Calculated properties

GaIn$_2$AlN$_4$ (Cmmm, No. 65) / WC / computed minimum direct band gap: 0.723 eV
CdHg$_3$O$_4$ (Pm, No. 6), -2% isotropic strain within the (010) plane / HSEsol+SOC / computed minimum direct band gap: 2.102 eV
NaCaLaBr$_6$ (P3, No. 143), in the NaSrLaBr$_6$ lattice / GW (G0W0@r2SCAN) / computed minimum direct band gap: 6.506 eV
MgSc$_2$GeO$_6$ (R$\bar{3}$, No. 148) / ωB97X / computed minimum direct band gap: 11.92 eV
Tl$_2$ZrBr$_5$I (I4mm, No. 107), in the Cs$_2$ZrBr$_5$I lattice / evGW@r2SCAN / computed minimum direct band gap: 5.028 eV
CuInSe2 (P-4m2) / HSE12s / computed minimum direct band gap: 0.898 eV [expt.: CuInSe2 (I-42d): band gap 1.05 eV (optical absorption)]
Ca$_2$PI (R3m, No. 160) / PBEsol / computed minimum direct band gap: 1.832 eV
Li2Ba2SbBi (P-6m2) / PBE0 / computed minimum direct band gap: 1.910 eV